## DyCoIn₅ in P4/mmm, no. 123
SOGGA results
electronic density of states near the Fermi level (within about 0.4 eV): 0.998 states/eV per atom
near-E_F spin polarization: -59.82 %
largest on-site spin moment: 4.579 μ_B

## Mn₂PtCu in F222, no. 22
SevenNet-l3i5 (machine-learned potential) results
remark: not the ground state
K_0: 71 GPa

## HfPd₈Al₂ in Immm, no. 71, (001) surface plane, t_film = 18.2 Å
hybrid DFT (HSE06) results
remark: doubtful: it includes the strain energy of another functional's geometry
surface energy: 1.5 J m⁻²

## Li5CaZn5Sn in Cm
AM05 results
formation energy: -0.1 eV/atom

## MgSnO₂ in Fmm2, no. 42, neutral tin monovacancy (site 2 of 2), cell size N_atoms = 36
hybrid DFT (HSE06) results
calculated widest band gap in the vicinity of the Fermi level: 1.614 eV
calculated energy gap between occupied and unoccupied states: 1.176 eV
total magnetic moment per cell: 2 μ_B
largest on-site spin moment: 0.108 μ_B

## SrPtGa₃ in I4mm, no. 107, gold dopant on a platinum site, site fraction 1/5
DFT (PBEsol) results
substitution energy E_sub: 0.6 eV

## ZrW₂MoN₂ in P4mm, no. 99, (110) surface plane, t_film = 4.3 Å
hybrid DFT (HSE06) results
calculated bandgap: 0.0 eV

## GeO₂ in I4̄, no. 82, nitrogen dopant on an oxygen site (site 2 of 2), site fraction 1/24
DFT (r2SCAN) results
lattice parameter a: 9.030 angstrom
lattice parameter c: 5.052 angstrom
doped-site bond distance d_avg, averaged over the 2 nearest neighbours: 1.828 angstrom
change in average atomic volume: 0.292 %

## pyrite-type GeN₂ in Pa3̄, no. 205, phosphorus dopant on a nitrogen site, site fraction 1/16
DFT-LDA results
remark: doubtful: it includes the strain energy of another functional's geometry
substitution energy E_sub: 3.0 eV

## M-GdNbO₄
HSEsol results
remark: doubtful: the k-points may have missed a band edge, or a crossing of bands
calculated bandgap: 5.1 eV
measured: optical gap 4.93 eV (from a fit that allows for excitons, at an unstated temperature, by diffuse reflectance, on a powder)

## Sr4Pb4S4TeSe3 in R3m
MACE-MPA-0 (machine-learned potential) results
Debye temperature from elastic constants: 219.4 K

## Li₄Ti₄Pt₄AlGa₃ in I4mm, no. 107
DFT (r2SCAN) results
mean atomic volume: 15 Å³/atom

## CrPS₄ in C2/m, no. 12, 2D form, 1L
r2SCAN+rVV10 results
cleavage energy E_cl: 0.3 J m⁻²

## MgCdSe₂ in Cm, no. 8, (010) surface plane, t_film = 8.5 Å
hybrid DFT (HSE06) results
calculated bandgap: 2.9 eV

## Ca₂Pd₃Sn₂ in R3m, no. 160
DFT (PBEsol) results
K_0: 78 GPa

## Ba₃Zn₂P₄ in C2/m, no. 12, (010) surface plane, t_film = 4.3 Å
DFT (r2SCAN) results
ionization energy: 2.4 eV

## Cd₂Hg₂Mg₃Zn₃Se₁₀ in Pm, no. 6
DFT (PBEsol) results
mean atomic volume: 26 Å³/atom

## B2 CoAl in Pm-3m, As substituting for Co, 1 in 16
SevenNet-0 (machine-learned potential) results
substitution energy E_sub: 1.9 eV

## FeNiTe in P-3m1, sheet, 2 layers
r2SCAN+rVV10 results
remark: doubtful
μ_orb of the most magnetic element: 0.054 μ_B

## V₃W₄C₂N₅ in P3m1, no. 156
rev-vdW-DF2 results
electronic density of states near the Fermi level (within about 0.4 eV): 0.315 states/eV per atom

## Mg₃Pb₅S₈ in Amm2, no. 38, neutral lead monovacancy (site 2 of 4), 32-atom supercell, elemental reference states
DFT (PBEsol) results
remark: doubtful
E_form: 1.8 eV

## BaGaGeH in P3m1, no. 156, neutral germanium self-interstitial, cell size N_atoms = 36
hybrid DFT (HSE06) results
calculated widest band gap in the vicinity of the Fermi level: 0.417 eV
calculated energy gap between occupied and unoccupied states: 0.000 eV

## WZn6 in Fm-3m
HISS results
remark: doubtful
electronic density of states near the Fermi level (within about 0.4 eV): 0.361 states/eV per atom

## Cu₂ZnSnSe₄ in I4̄2m, no. 121, iridium dopant on a copper site, site fraction 1/8
DFT (r2SCAN) results
remark: doubtful
substitution energy E_sub: 2.5 eV

## MgZn₂O₃ in P3̄m1, no. 164, (101̄0) surface plane, t_film = 10.4 Å
hybrid DFT (HSE06) results
calculated bandgap: 1.3 eV
measured: MgZn2O3 (alloy, P63mc): band gap 3.99 eV (film, optical transmission)

## Mg₂SiO₄ in I4̄2d, no. 122, nitrogen dopant on an oxygen site, site fraction 1/24
hybrid DFT (HSE06) results
lattice parameter a: 6.980 angstrom
lattice parameter c: 6.540 angstrom
d_avg (doped site to nearest atom): 1.733 angstrom
change in average atomic volume: 1.296 %

## Ta₂Nb₄As₃P₃ in C2, no. 5, neutral arsenic antisite on the niobium site (site 3 of 3), 36-atom supercell, elemental reference states
DFT (r2SCAN) results
E_form: 4.9 eV

## CaLa₂ZrO₆ in R3̄, no. 148, (101̄0) surface plane, t_film = 6.9 Å
DFT (r2SCAN) results
electron affinity (EA): 1.7 eV

## Mg3Ir3ZnGa2 in P-62m
rMS-RPBEl results
electronic density of states near the Fermi level (within about 0.4 eV): 0.293 states/eV per atom

## Ti₄Co₃Pd in R3̄m, no. 166, neutral cobalt antisite on the palladium site, cell size N_atoms = 32
DFT (PBEsol) results
electronic density of states near the Fermi level (within about 0.4 eV): 1.228 states/eV per atom
near-E_F spin polarization: 4.48 %
total magnetic moment per cell: 7.487 μ_B
largest on-site spin moment: 0.908 μ_B

## W₃Mo in P4/mmm, no. 123, neutral molybdenum antisite on the tungsten site (next to 4 Mo and 4 W), cell size N_atoms = 32
optB88-vdW results
electronic density of states near the Fermi level (within about 0.4 eV): 0.550 states/eV per atom

## Ba₂AuCuAs₂ in P6̄m2, no. 187, cadmium dopant on a copper site, site fraction 1/4
TM results
electronic density of states near the Fermi level (within about 0.4 eV): 0.355 states/eV per atom